| Crystal | Symmetry | measured | Method | Atomic volume [Å3/atom] |
|---|---|---|---|---|
| As<sub>4</sub>Se<sub>4</sub> | P2<sub>1</sub>/c | volume 26.65 Å³/atom (diffraction) | HSE06+D3 | 24.4 |
| LiNi<sub>3</sub>AlO<sub>5</sub> | C2/m | - | r2SCAN+U | 8.7 |
| Hf<sub>3</sub>N<sub>4</sub> | Pnma | Hf3N4 (I-43d): volume 10.75 Å³/atom (diffraction) | r2SCAN+rVV10 | 11.4 |
| Ba<sub>3</sub>SiO<sub>5</sub> | I4/mcm | volume 16.62 Å³/atom (diffraction) | HSE | 16.7 |
| Nb<sub>2</sub>TeSe<sub>2</sub> | P2<sub>1</sub>/m | - | r²SCAN | 22.3 |
| hexagonal GeO<sub>2</sub> | - | volume 13.53 Å³/atom (diffraction) | r²SCAN | 13.6 |
| antiperovskite Ca<sub>3</sub>GeN | - | volume 21.53 Å³/atom (diffraction) | r²SCAN | 22.0 |
| KAg<sub>2</sub>FeV<sub>2</sub>O<sub>8</sub> | P-3 | - | r2SCAN+U | 13.5 |
| Pd<sub>3</sub>Se<sub>2</sub> | R32 | - | r²SCAN | 18.9 |
| zinc-blende AlN | - | AlN (P63mc): volume 10.43 Å³/atom (diffraction) | r²SCAN | 10.4 |
| Ca<sub>2</sub>FeIrO<sub>6</sub> double perovskite | - | - | r2SCAN+U | 11.4 |
| MnAl<sub>3</sub> | Cmcm | - | r²SCAN | 14.6 |
| AsTeSe<sub>2</sub> | P1 | - | r²SCAN | 36.7 |
| MnBO<sub>3</sub> | C2/c | - | r2SCAN+U | 9.2 |
| Rb<sub>2</sub>VF<sub>6</sub> | I4/mmm | - | r²SCAN | 17.2 |
| LaBi<sub>2</sub>O<sub>4</sub>Br | P2<sub>1</sub>/c | - | r²SCAN | 19.2 |